Formula	Symmetry	expt.	Method	Result
CsK2Nb3O9	P3m1, No. 156	-	GGA-PBEsol	arithmetic mean of the Voigt and Reuss shear moduli 28.10 GPa; Hill-averaged Young's modulus 77.40 GPa; highest Γ-point phonon frequency of the simulation cell 846.3 1/cm; isotropic Poisson ratio (VRH) 0.378; longitudinal wave speed cL in a polycrystal 5.223 km/s; polycrystalline shear wave velocity 2.317 km/s
SnSiO4	Cmmm	-	PET-OMAD-S (machine-learned potential)	arithmetic mean of the Voigt and Reuss shear moduli 127.1 GPa; Hill-averaged Young's modulus 323.7 GPa; isotropic Poisson ratio (VRH) 0.274; longitudinal wave speed cL in a polycrystal 8.331 km/s; polycrystalline shear wave velocity 4.651 km/s; ΘD (elastic) 717.2 K
Sr2AlO4	I4/mmm, No. 139	-	HSE06	arithmetic mean of the Voigt and Reuss shear moduli 61.93 GPa; Hill-averaged Young's modulus 158.3 GPa; second-order elastic constant C11 181.7 GPa; second-order elastic constant C12 82.06 GPa; second-order elastic constant C13 81.28 GPa; second-order elastic constant C33 223.8 GPa
K2N3I	P4/mbm, No. 127	-	GGA-PBEsol	arithmetic mean of the Voigt and Reuss shear moduli 11.27 GPa; Hill-averaged Young's modulus 28.11 GPa; second-order elastic constant C11 36.62 GPa; second-order elastic constant C12 15.97 GPa; second-order elastic constant C13 7.41 GPa
TiNbCN	P21/m, No. 11	TiNbCN (alloy, Fm-3m): Young's modulus = 460 GPa (sound velocity), Poisson's ratio = 0.22 (sound velocity)	PET-OMat-S (machine-learned potential)	arithmetic mean of the Voigt and Reuss shear moduli 143.0 GPa; Hill-averaged Young's modulus 364.9 GPa; isotropic Poisson ratio (VRH) 0.276; longitudinal wave speed cL in a polycrystal 8.413 km/s; polycrystalline shear wave velocity 4.683 km/s; ΘD (elastic) 706.4 K
TiTa5C3	R3, No. 146	-	SevenNet-0 (machine-learned potential)	arithmetic mean of the Voigt and Reuss shear moduli 74.58 GPa; Hill-averaged Young's modulus 202.1 GPa; second-order elastic constant C11 352.9 GPa; second-order elastic constant C12 157.3 GPa; second-order elastic constant C13 174.7 GPa; second-order elastic constant C33 376.1 GPa
WRh7	Fm-3m, No. 225	-	GFN1-xTB (tight binding)	arithmetic mean of the Voigt and Reuss shear moduli 103.3 GPa; Hill-averaged Young's modulus 267.2 GPa; second-order elastic constant C11 331.9 GPa; second-order elastic constant C12 156.3 GPa; second-order elastic constant C44 115.2 GPa; isotropic Poisson ratio (VRH) 0.293
Sc6Ir3RuTl2	I4mm, No. 107	-	PET-OMat-S (machine-learned potential)	arithmetic mean of the Voigt and Reuss shear moduli 50.30 GPa; Hill-averaged Young's modulus 128.0 GPa; highest Γ-point phonon frequency of the simulation cell 314.2 1/cm; mixing enthalpy with respect to P4/mmm Sc3Ru2Tl and P4/mmm Sc3Ir2Tl -7.813 meV per atom; isotropic Poisson ratio (VRH) 0.273; longitudinal wave speed cL in a polycrystal 4.048 km/s
Ta4GeSi7	P4mm	-	MACE-MPA-0 (machine-learned potential)	arithmetic mean of the Voigt and Reuss shear moduli 112.5 GPa; Hill-averaged Young's modulus 278.0 GPa; second-order elastic constant C11 334.0 GPa; second-order elastic constant C12 41.94 GPa; second-order elastic constant C13 96.97 GPa; second-order elastic constant C33 475.8 GPa
Ac4Se3SCl4	P-43m	-	GGA-PBEsol	arithmetic mean of the Voigt and Reuss shear moduli 20.46 GPa; Hill-averaged Young's modulus 54.70 GPa; highest Γ-point phonon frequency of the simulation cell 223.1 1/cm; mixing enthalpy with respect to F-43m AcSCl and F-43m AcSeCl 1.956 meV per atom; isotropic Poisson ratio (VRH) 0.337; longitudinal wave speed cL in a polycrystal 3.678 km/s
SnP2	Pa-3, No. 205	-	PET-OMAD-S (machine-learned potential)	arithmetic mean of the Voigt and Reuss shear moduli 42.44 GPa; Hill-averaged Young's modulus 107.2 GPa; second-order elastic constant C11 135.9 GPa; second-order elastic constant C12 44.91 GPa; second-order elastic constant C44 40.52 GPa; highest Γ-point phonon frequency of the simulation cell 472.4 1/cm
In2Ga2N3Sb	Amm2, No. 38	-	GGA-PBEsol	arithmetic mean of the Voigt and Reuss shear moduli 28.31 GPa; Hill-averaged Young's modulus 75.58 GPa; isotropic Poisson ratio (VRH) 0.335; longitudinal wave speed cL in a polycrystal 4.210 km/s; polycrystalline shear wave velocity 2.099 km/s; ΘD (elastic) 271.6 K
Hf2RuN	Immm, No. 71	-	PET-OMat-S (machine-learned potential)	arithmetic mean of the Voigt and Reuss shear moduli 52.28 GPa; Hill-averaged Young's modulus 141.0 GPa; isotropic Poisson ratio (VRH) 0.348; longitudinal wave speed cL in a polycrystal 4.247 km/s; polycrystalline shear wave velocity 2.048 km/s; ΘD (elastic) 273.6 K
NbTi3N4	Pmmm, No. 47	-	MACE-MPA-0 (machine-learned potential)	arithmetic mean of the Voigt and Reuss shear moduli 142.1 GPa; Hill-averaged Young's modulus 361.0 GPa; isotropic Poisson ratio (VRH) 0.271; longitudinal wave speed cL in a polycrystal 8.571 km/s; polycrystalline shear wave velocity 4.806 km/s; ΘD (elastic) 742.3 K
CoCr2SnO6	R3	-	MACE-MPA-0 (machine-learned potential)	arithmetic mean of the Voigt and Reuss shear moduli 73.50 GPa; Hill-averaged Young's modulus 193.5 GPa; second-order elastic constant C11 282.7 GPa; second-order elastic constant C12 139.9 GPa; second-order elastic constant C13 125.1 GPa; second-order elastic constant C33 242.8 GPa
GaAl4P2As3	Imm2, No. 44	-	PET-MAD-S 1.6 (machine-learned potential)	arithmetic mean of the Voigt and Reuss shear moduli 42.83 GPa; Hill-averaged Young's modulus 107.0 GPa; isotropic Poisson ratio (VRH) 0.250; empirical Vickers hardness estimate 6.468 GPa; longitudinal wave speed cL in a polycrystal 6.038 km/s; polycrystalline shear wave velocity 3.488 km/s
In2Si2Te3S3	Cm, No. 8	-	rVV10	arithmetic mean of the Voigt and Reuss shear moduli 14.95 GPa; Hill-averaged Young's modulus 38.45 GPa; highest Γ-point phonon frequency of the simulation cell 503.8 1/cm; mixing enthalpy with respect to P-31m InSiTe3 and P-31m InSiS3 14.57 meV per atom; isotropic Poisson ratio (VRH) 0.286
Sr5MgS6	C2/m	-	SevenNet-0 (machine-learned potential)	arithmetic mean of the Voigt and Reuss shear moduli 24.39 GPa; Hill-averaged Young's modulus 62.95 GPa; isotropic Poisson ratio (VRH) 0.290; longitudinal wave speed cL in a polycrystal 4.896 km/s; polycrystalline shear wave velocity 2.661 km/s; ΘD (elastic) 297.2 K
BNbO4	I-4, No. 82	-	PET-OMat-S (machine-learned potential)	arithmetic mean of the Voigt and Reuss shear moduli 34.59 GPa; Hill-averaged Young's modulus 92.46 GPa; second-order elastic constant C11 146.1 GPa; second-order elastic constant C12 54.28 GPa; second-order elastic constant C13 79.24 GPa; second-order elastic constant C33 130.6 GPa
MgHgZn2Te2Se2	C2	-	SevenNet-0 (machine-learned potential)	arithmetic mean of the Voigt and Reuss shear moduli 14.34 GPa; Hill-averaged Young's modulus 38.75 GPa; highest Γ-point phonon frequency of the simulation cell 258.9 1/cm; mixing enthalpy with respect to I-42m MgHgZn2Se4 and I-42m MgHgZn2Te4 9.941 meV per atom; isotropic Poisson ratio (VRH) 0.351; longitudinal wave speed cL in a polycrystal 3.382 km/s
Ca3Pd6SnPb2	Immm, No. 71	-	MACE-MPA-0 (machine-learned potential)	arithmetic mean of the Voigt and Reuss shear moduli 18.24 GPa; Hill-averaged Young's modulus 49.99 GPa; highest Γ-point phonon frequency of the simulation cell 200.5 1/cm; mixing enthalpy with respect to R-3m CaPd2Sn and R-3m CaPd2Pb -3.337 meV per atom; isotropic Poisson ratio (VRH) 0.370; longitudinal wave speed cL in a polycrystal 3.170 km/s
Al4N3P	Cm, No. 8	-	PET-MAD-S 1.6+D3(BJ) (machine-learned potential)	arithmetic mean of the Voigt and Reuss shear moduli 96.15 GPa; Hill-averaged Young's modulus 240.4 GPa; isotropic Poisson ratio (VRH) 0.250; empirical Vickers hardness estimate 14.52 GPa; longitudinal wave speed cL in a polycrystal 9.739 km/s; polycrystalline shear wave velocity 5.624 km/s
B3AlP3As	Amm2	-	SevenNet-0 (machine-learned potential)	arithmetic mean of the Voigt and Reuss shear moduli 37.05 GPa; Hill-averaged Young's modulus 99.78 GPa; isotropic Poisson ratio (VRH) 0.346; empirical Vickers hardness estimate 5.595 GPa; longitudinal wave speed cL in a polycrystal 6.782 km/s; polycrystalline shear wave velocity 3.287 km/s
Zr3AlC	Pm-3m	-	PET-OMat-S (machine-learned potential)	arithmetic mean of the Voigt and Reuss shear moduli 75.49 GPa; Hill-averaged Young's modulus 190.1 GPa; second-order elastic constant C11 244.2 GPa; second-order elastic constant C12 75.20 GPa; second-order elastic constant C44 70.01 GPa; isotropic Poisson ratio (VRH) 0.259